Mn2CoGe (F-43m): theory against experiment

Net moment. Calculations give 0.749 μB/atom with LDA, 2.237 μB/atom with r2SCAN, 2.003 μB/atom with MS-PBEl and 2.228 μB/atom with rSCAN. Experiment gives 0.7475 μB (saturation moment per atom, polycrystal, 5 K, SQUID).

Lattice constant a. Calculations give 5.951 Å with r2SCAN. Measurements give 5.8 Å (polycrystal, powder XRD).